Calculated properties

When ordered Sn0.75Si0.25O2 (space group No. 65) (uniaxial [001] strain of +3%) is calculated with HSE06@PBE, the theoretical band gap is 2.5 eV.

We ran PET-OMat-S+D3(BJ) (machine-learned potential) on ordered InSe0.5S0.5 (space group No. 186) (P = 4 GPa) (remark: without LO-TO splitting) and found that its highest Γ-point phonon frequency is 298 1/cm.

We ran PBE+U on LiFe2Co3O8 (space group R3m) and found that its cell length a is 5.783 Å and its cell parameter along the c axis is 14.25 Å.

When filled skutterudite LaOs4As12 is calculated with PBE, the electronic DOS in a window of about ±0.4 eV centered on the Fermi energy is 0.304 states/eV per atom.

When Co3 Se1 Sn2 Te1 (space group No. 160) is calculated with PBEsol, the V/N is 17 Å3/atom.

When CuPt-type copper gallium sulfide is calculated with PBE, the electronic DOS in a window of about ±0.2 eV centered on the Fermi energy is 0.147 states/eV per atom.

We ran PET-MAD-S 1.6 (machine-learned potential) on β-Zr2N2S (shear strain of +2.25% between the [1-100] and [11-20] directions) and found that its strain energy E_s is 1.030 meV per atom and its τ is 1.055 GPa.

We ran PBE on Co1 In1 Ni1 (space group No. 156) (biaxially strained by +2% in the (0001) plane) and found that its electronic DOS in a window of about ±0.2 eV centered on the Fermi energy is 0.998 states/eV per atom, its spin polarisation in the vicinity of the Fermi level is -47.81 % and its maximum local spin moment is 1.100 μ_B.

When Hf1 Ru2 Si2 Sr1 (space group No. 99) is calculated with MACE-MPA-0 (machine-learned potential) (remark: without LO-TO splitting), the highest Γ-point phonon frequency is 322 1/cm.

We ran r2SCAN+rVV10 on 2H-chromium diselenide (remark: without LO-TO splitting) and found that its highest Γ-point phonon frequency is 407 1/cm.

We ran PBE on Nb3WO8 (space group C2/m) (+0.75% uniaxial strain along [010]) (remark: doubtful: the average over energy may be far from the value at the Fermi level itself, and can even change the other way) and found that its electronic DOS in a window of about ±0.4 eV centered on the Fermi energy is 0.473 states/eV per atom.

When Ca2FeMoAs4 (space group P-4m2) (at 6 GPa) is calculated with PBE, the V/N is 19 Å3/atom.

We ran LAK on M'-lutetium tantalate (biaxially strained by +3% in the (001) plane) and found that its electron band mass is 3.53 m0.

When InGaO3 (space group Cm) (+1.5% shear strain between [010] and [100]) is calculated with PBE (remark: doubtful), the directionally averaged hole effective mass (harmonic mean) is 2.646 m0.

When CrNbO4 (chromium niobate) (space group No. 119) (biaxially strained by -0.5% in the (110) plane) is calculated with LDA+U, the maximum local spin moment is 2.953 μ_B.

When Cu3 Se1 Te2 (space group No. 187) is calculated with MACE-MPA-0 (machine-learned potential) (remark: without LO-TO splitting), the highest Γ-point phonon frequency is 225 1/cm.

When Ni1 Ru1 Si2 (space group No. 4) (uniaxial [001] strain of -3%) is calculated with PBEsol, the cell length a is 4.599 Å, the b is 4.655 Å, the cell parameter along the c axis is 4.423 Å, the mass per unit volume is 7.574 g cm⁻³, the average nearest-neighbor distance ⟨d_NN⟩ is 2.347 Å and the shortest center-to-vertex distance in the Ru coordination polyhedron is 2.376 Å.

When alpha-LiAlO2 (space group R-3m) (+1.2% biaxial strain in the (0001) plane) is calculated with PBEsol, the strain energy E_s is 3.173 meV per atom and the average in-plane stress (tensile positive) is 5.646 GPa.

In experiments on HfSi (Pnma), the volume is 16.97 Å³/atom (diffraction). We ran PBE on HfSi (hafnium monosilicide) (space group No. 63) and found that its V/N is 18 Å3/atom.

As measured, NaNbO3 (Pbcm) has a band gap of 3.4 eV (photoconductivity). When N-phase sodium niobate is calculated with GW (G₀W₀@PBEsol), the theoretical band gap is 4.3 eV.

We ran HSE06@PBE on Hf3ZrSe8 (space group P2/m) (+1.5% biaxial strain in the (100) plane) and found that its theoretical E_g^dir is 1.177 eV.

When Al1 Li1 Mg6 O8 (space group No. 123) is calculated with mBJ, the directionally averaged hole effective mass (harmonic mean) is 1.711 m0.

When Cl3 H1 Rb4 (space group No. 123) is calculated with PET-MAD-S 1.6 (machine-learned potential), the V/N is 35 Å3/atom.

We ran PBE on Hf3NbO8 (space group Amm2) (-3% uniaxial strain along [010]) (remark: doubtful: it includes the strain energy of another functional's geometry) and found that its strain energy E_s is 13.75 meV per atom.